DFT results

tetragonal Mn6Ge2CN (space group P-4m2) by DFT-r2SCAN => bulk modulus 105 GPa
monoclinic Y4Mg3Co2 (space group P2/m) by DFT-r2SCAN => bulk modulus 47 GPa
tetragonal ordered CaRhGe0.5Si0.5 (space group P4mm) by DFT-r2SCAN => bulk modulus 75 GPa
VFe (space group Pm-3m) by DFT-r2SCAN => bulk modulus 108 GPa; vs observed: bulk modulus 176 GPa (ultrasonic pulse-echo)
monoclinic SrPd(SeO3)2 (space group C2/c) by DFT-r2SCAN => bulk modulus 49 GPa
hexagonal LaZnGa (space group P63/mmc) by DFT-r2SCAN => bulk modulus 66 GPa
LaMnAl3 (space group Pm-3m) by DFT-r2SCAN => bulk modulus 67 GPa
tetragonal ordered Hf0.25Zr0.75O2 (space group I-42m) by DFT-r2SCAN => bulk modulus 190 GPa
orthorhombic Na2MgSe2 (space group Ibam) by r²SCAN+rVV10 => bulk modulus 29 GPa
monoclinic RbLu(SO4)2 (space group P2/c) by DFT-r2SCAN => bulk modulus 37 GPa
hexagonal Zr6FeAu2 (space group P-62m) by DFT-r2SCAN => bulk modulus 112 GPa
rhombohedral BiAlF6 (space group R-3) by DFT-r2SCAN => bulk modulus 21 GPa
tetragonal TbTiSi (space group P4/nmm) by DFT-r2SCAN => bulk modulus 93 GPa
orthorhombic Li2UO4 (space group Pnma) by DFT-r2SCAN => bulk modulus 80 GPa
La2Rh4Sn3Bi (space group P-4m2) by DFT-r2SCAN => bulk modulus 115 GPa
cubic RbSi (space group P-43n) by DFT-r2SCAN => bulk modulus 16 GPa
LiZrIrSn (space group F-43m) by DFT-r2SCAN => bulk modulus 150 GPa
tetragonal YAgAl3 (space group I-4m2) by DFT-r2SCAN => bulk modulus 85 GPa
La6Sb2As3Te (space group C2/m) by r²SCAN+rVV10 => bulk modulus 66 GPa
triclinic C4H6FKN2O6S (space group P-1) by r²SCAN+rVV10 => bulk modulus 23 GPa
Ir2AuZn4 (space group Cmmm) by DFT-r2SCAN => bulk modulus 167 GPa
monoclinic Ba2AsTe4 (space group P21/m) by r²SCAN+rVV10 => bulk modulus 28 GPa
CdSnF6 (space group R-3) by DFT-r2SCAN => bulk modulus 18 GPa
tetragonal Sc2CoAu (space group P4/mmm) by DFT-r2SCAN => bulk modulus 110 GPa
Y4HfP5 (space group I4/mmm) by DFT-r2SCAN => bulk modulus 100 GPa
orthorhombic CaTiO3 by DFT-r2SCAN => bulk modulus 191 GPa; vs observed: bulk modulus 175 GPa (ultrasonic interferometry)
orthorhombic Fe6PdPt (space group Cmmm) by DFT-r2SCAN => bulk modulus 184 GPa
Pb5S2I6 (space group C2/m) by r²SCAN+rVV10 => bulk modulus 22 GPa
monoclinic C5H7ClNO4PZn (space group P21/c) by r²SCAN+rVV10 => bulk modulus 22 GPa
triclinic SrCuMg(PO4)2 (space group P-1) by DFT-r2SCAN => bulk modulus 96 GPa
monoclinic La7Ir4Pd (space group Cm) by DFT-r2SCAN => bulk modulus 59 GPa
Nb2CoRh (space group P4/mmm) by DFT-r2SCAN => bulk modulus 204 GPa